Simulation summary

At the DFT (PBEsol) level, Si substituting for Ge in Pd3PtGe2 in C2/c (1 in 8) shows a unit cell dimension a of 7.581 angstrom, a b-axis length of 12.72 angstrom, a unit-cell parameter c of 5.370 angstrom, a mean dopant-site bond length (CN = 9) of 2.545 angstrom and a volume change per atom of -0.615 %.

At the r2SCAN meta-GGA level, a cobalt dopant on a nickel site (Co_Ni) (4-fold site) in AuNi5Te8 in I-4m2 (1 in 10) shows a unit cell dimension a of 7.671 angstrom, a unit-cell parameter c of 10.84 angstrom, a mean dopant-site bond length (CN = 4) of 2.466 angstrom and a volume change per atom of -0.324 %.

At the DFT (PBEsol) level, a (001)-oriented slab of Ag8Zn2Ga (about 12 Å thick (on the ordered crystal's own axes)) shows a unit cell dimension a of 4.111 angstrom, a b-axis length of 14.13 angstrom, an average nearest-neighbor distance of 2.704 angstrom and a distance between the outermost atomic planes of 11.29 angstrom.

At the r2SCAN meta-GGA level, SnGeSi4 in P3m1 shows a unit cell dimension a of 4.000 angstrom and a unit-cell parameter c of 19.73 angstrom.

At the HSE06 hybrid DFT level, Ag2CdGeTe4 in I-4 shows a unit cell dimension a of 6.440 angstrom, a unit-cell parameter c of 12.52 angstrom, a mass density of 5.827 g/cm3, an average nearest-neighbor distance of 2.689 angstrom and an average distance from Te to its 4 nearest neighbors of 2.766 angstrom.

At the HSE06 hybrid DFT level, a fluorine dopant on an oxygen site (F_O) (site 1 of 3) in NaH3N2C2O3 in P21/m (1 in 12) shows a unit cell dimension a of 5.184 angstrom, a b-axis length of 6.585 angstrom, a unit-cell parameter c of 7.299 angstrom, an average distance from the dopant atom to the nearest neighboring atom of 2.128 angstrom and a volume change per atom of 3.384 %.

According to HSE06 hybrid DFT, Ag2HgSiS3Te in Cm has a unit cell dimension a of 8.250 angstrom, a b-axis length of 8.030 angstrom, a unit-cell parameter c of 7.149 angstrom, a mass density of 5.639 g/cm3, an average nearest-neighbor distance of 2.344 angstrom and a β angle of the conventional unit cell of 123.8 °.

According to HSE06 hybrid DFT, Mg3MnO4 in I4/mmm (remark: not the ground state) has a unit cell dimension a of 4.271 angstrom, a unit-cell parameter c of 8.553 angstrom, a mass density of 4.083 g/cm3, an average nearest-neighbor distance of 2.109 angstrom and a minimum atomic pair distance r_min of 2.063 angstrom.

At the r2SCAN meta-GGA level, Sr2CaPd4Sb3 in P-4m2 shows a unit cell dimension a of 4.635 angstrom and a unit-cell parameter c of 11.13 angstrom.

At the DFT (PBEsol) level, a cobalt dopant on a nickel site (Co_Ni) (site 3 of 5) in Ni12AlAs3 in P4/mmm (4.17% Co) shows a unit cell dimension a of 3.523 angstrom, a unit-cell parameter c of 14.18 angstrom, a mean dopant-site bond length (CN = 12) of 2.498 angstrom and a volume change per atom of -0.191 %.

At the r2SCAN meta-GGA level, CdZn3Se3Te in R3m shows a unit cell dimension a of 8.348 angstrom and a unit-cell parameter c of 10.18 angstrom.

According to r2SCAN meta-GGA, a titanium dopant on a zirconium site (Ti_Zr) (next to 10 Ge) in Zr4GaGe7 in C2 (1 in 16) has a unit cell dimension a of 5.360 angstrom, a b-axis length of 5.358 angstrom, a unit-cell parameter c of 15.29 angstrom, a mean dopant-site bond length (CN = 10) of 2.854 angstrom and a volume change per atom of -0.649 %.

At the r2SCAN meta-GGA level, HfTiNbSi6 in Cm shows a unit cell dimension a of 25.66 angstrom, a b-axis length of 3.213 angstrom and a unit-cell parameter c of 3.282 angstrom.

At the DFT (PBEsol) level, a (100)-oriented slab of La2Ru2Ga2C (about 13 Å thick (on the ordered crystal's own axes)) shows a unit cell dimension a of 4.252 angstrom, a b-axis length of 7.354 angstrom, an average nearest-neighbor distance of 2.278 angstrom and a distance between the outermost atomic planes of 11.49 angstrom.

At the r2SCAN meta-GGA level, an oxygen dopant on a sulfur site (O_S) in WC-type HfS in P-6m2 (1 in 18) shows a unit cell dimension a of 3.375 angstrom, a unit-cell parameter c of 3.418 angstrom, a mean dopant-site bond length (CN = 6) of 2.510 angstrom and a volume change per atom of -1.546 %.

According to r2SCAN meta-GGA, Sn4Ge9Si3 in P1 has a unit cell dimension a of 4.119 angstrom, a b-axis length of 7.167 angstrom and a unit-cell parameter c of 14.16 angstrom.

At the r2SCAN meta-GGA level, a zinc dopant on a platinum site (Zn_Pt) in WMoPt2 in P4/mmm (1 in 16) shows a unit cell dimension a of 3.830 angstrom, a unit-cell parameter c of 4.140 angstrom, a mean dopant-site bond length (CN = 12) of 2.774 angstrom and a volume change per atom of -0.232 %.

According to r2SCAN meta-GGA, a copper dopant on a cobalt site (Cu_Co) in Ir4CoAl5 in P4/mmm (1 in 4) has a unit cell dimension a of 2.963 angstrom, a unit-cell parameter c of 14.96 angstrom, a mean dopant-site bond length (CN = 8) of 2.542 angstrom and a volume change per atom of 0.862 %.

At the DFT (PBEsol) level, MgScTa in Fmm2 shows a unit cell dimension a of 4.107 angstrom, a b-axis length of 4.121 angstrom, a unit-cell parameter c of 14.42 angstrom, a mass density of 6.811 g/cm3, an average nearest-neighbor distance of 2.909 angstrom and an average distance from Mg to its 12 nearest neighbors of 3.143 angstrom.

At the r2SCAN+rVV10 level, PbSnSSe in Pm shows a unit cell dimension a of 4.424 angstrom, a b-axis length of 4.139 angstrom and a unit-cell parameter c of 11.63 angstrom.

According to DFT (PBEsol), NiGa2O4 in I41/amd has a unit cell dimension a of 5.885 angstrom and a unit-cell parameter c of 8.316 angstrom.

According to r2SCAN meta-GGA, a carbon dopant on a nitrogen site (C_N) in Ga4NP2As in Pm (1 in 4) has a unit cell dimension a of 6.128 angstrom, a b-axis length of 3.660 angstrom, a unit-cell parameter c of 6.521 angstrom, a mean dopant-site bond length (CN = 4) of 2.028 angstrom and a volume change per atom of -0.005 %.

According to HSE06 hybrid DFT, SrCu2B2O6 in I4/mcm (remark: not the ground state) has a unit cell dimension a of 9.019 angstrom and a unit-cell parameter c of 6.761 angstrom. As measured, it has a = 9.001, c = 6.655 Å (diffraction).

According to r2SCAN meta-GGA, cubic TaC has a unit cell dimension a of 4.468 angstrom, a mass density of 14.37 g/cm3, an average nearest-neighbor distance of 2.234 angstrom and a minimum atomic pair distance r_min of 2.234 angstrom. Experimentally, it has a = 4.445 Å (X-ray diffraction) and a density of 14.33 g/cm³.

According to r2SCAN meta-GGA, K substituting for Rb in Rb2PdI6 in Fm-3m (1 in 8) has a unit cell dimension a of 11.32 angstrom, a mean dopant-site bond length (CN = 12) of 3.986 angstrom and a volume change per atom of -0.359 %.

At the r2SCAN meta-GGA level, TaNb5Ir2 in P-4m2 shows a unit cell dimension a of 5.140 angstrom and a unit-cell parameter c of 5.166 angstrom.

At the DFT (PBEsol) level, Pt3Ni5 in C2/m shows a unit cell dimension a of 11.05 angstrom, a b-axis length of 2.640 angstrom and a unit-cell parameter c of 8.678 angstrom.

According to r2SCAN meta-GGA, Al substituting for Ni (site 1 of 2) in CoPt3Ni2Si6 in P4mm (1 in 8) has a unit cell dimension a of 3.318 angstrom, a unit-cell parameter c of 14.41 angstrom, a mean dopant-site bond length (CN = 10) of 2.608 angstrom and a volume change per atom of 1.496 %.

According to r2SCAN meta-GGA, La14AlSn in P4/mmm has a unit cell dimension a of 7.198 angstrom and a unit-cell parameter c of 10.55 angstrom.

According to r2SCAN meta-GGA, Ca3Pd2Au in P4/mmm has a unit cell dimension a of 3.533 angstrom, a unit-cell parameter c of 10.66 angstrom, a mass density of 6.617 g/cm3, an average nearest-neighbor distance of 3.051 angstrom and a minimum atomic pair distance r_min of 3.037 angstrom.

At the r2SCAN meta-GGA level, GaAlAsSb in R3m shows a unit cell dimension a of 4.186 angstrom and a unit-cell parameter c of 41.03 angstrom.

At the r2SCAN meta-GGA level, ZnIn13P10As4 in C2 shows a unit cell dimension a of 5.932 angstrom, a b-axis length of 41.63 angstrom and a unit-cell parameter c of 5.906 angstrom.